## potassium bismuth sulfide (KBiS2) (R-3m)
GGA-PBEsol results
E_f: -0.8 eV atom⁻¹

## PbFBr (P4/nmm), 2D slab, 1L
rev-vdW-DF2 results
E_f: -1.8 eV atom⁻¹

## Ta3MoS8 (Cm)
r2SCAN+rVV10 results
remark: doubtful: it includes the strain energy of another functional's geometry
E_f: -1.2 eV atom⁻¹

## Hf2Ti3CN4 (R-3m)
r²SCAN results
E_f: -1.8 eV atom⁻¹

## Zn2Sn2GeO8 (C2/m)
GGA-PBEsol results
E_f: -1.6 eV atom⁻¹

## CdSb4 (P2_1/c)
PET-MAD-S 1.6 (machine-learned potential) results
E_f: 0.0 eV atom⁻¹

## In2AlGaO6 (R3)
SevenNet-l3i5 (machine-learned potential) results
E_f: -1.9 eV atom⁻¹

## Na2Au2PbGe (Cm)
PET-OMat-S (machine-learned potential) results
E_f: -0.3 eV atom⁻¹

## HfSTe (P3m1)
PET-OMat-S (machine-learned potential) results
remark: doubtful: it includes the strain energy of another functional's geometry
E_f: -1.2 eV atom⁻¹

## PtZnGa8 (C222)
GGA-PBE results
E_f: -0.1 eV atom⁻¹

## β-strontium disilicide (I4_1/amd)
PBE+D4 results
remark: doubtful: it includes the strain energy of another functional's geometry
E_f: -0.4 eV atom⁻¹
expt.: formation enthalpy -120.9 kJ/mol (298 K, Knudsen effusion mass spectrometry and weight loss)

## MoRu2Al (Fm-3m)
PET-OMat-S (machine-learned potential) results
E_f: -0.3 eV atom⁻¹

## MgCuSn (F-43m)
GGA-PBEsol results
E_f: -0.2 eV atom⁻¹

## antimony telluride (Sb2Te3) (R-3m)
LDA results
E_f: -0.1 eV atom⁻¹
expt.: formation enthalpy -56.5 kJ/mol (rhombohedral, 298 K)

## Sc2BiAlO6 (R3)
SevenNet-0 (machine-learned potential) results
E_f: -2.8 eV atom⁻¹

## Li4AgAuF10 (Amm2)
r2SCAN+SOC results
remark: doubtful: it includes the strain energy of another functional's geometry
E_f: -2.1 eV atom⁻¹

## ordered BaSe0.75S0.25 (Pm-3m)
PBEsol+D3 results
E_f: -2.1 eV atom⁻¹

## Sc2Ge2Te5 (P-3m1)
rev-vdW-DF2 results
E_f: -0.7 eV atom⁻¹

## InAlO3 (Cc)
GGA-PBEsol results
E_f: -2.2 eV atom⁻¹

## ordered In0.625Al0.375As0.125P0.125Sb0.75 (Pm)
r²SCAN results
remark: doubtful: it includes the strain energy of another functional's geometry
E_f: -0.3 eV atom⁻¹

## LaTe3 (Cmcm)
SevenNet-l3i5 (machine-learned potential) results
remark: doubtful: it includes the strain energy of another functional's geometry
E_f: -1.1 eV atom⁻¹

## Na2BaMgN2O8 (P-3)
PBE+D3 results
remark: doubtful: it includes the strain energy of another functional's geometry
E_f: -1.4 eV atom⁻¹

## ordered Na0.125Li0.875F (Fm-3m)
GGA-PBEsol results
E_f: -2.9 eV atom⁻¹

## C54 titanium disilicide
r²SCAN results
E_f: -0.5 eV atom⁻¹
expt.: formation enthalpy -170.9 kJ/mol (powder, high-temperature calorimetry)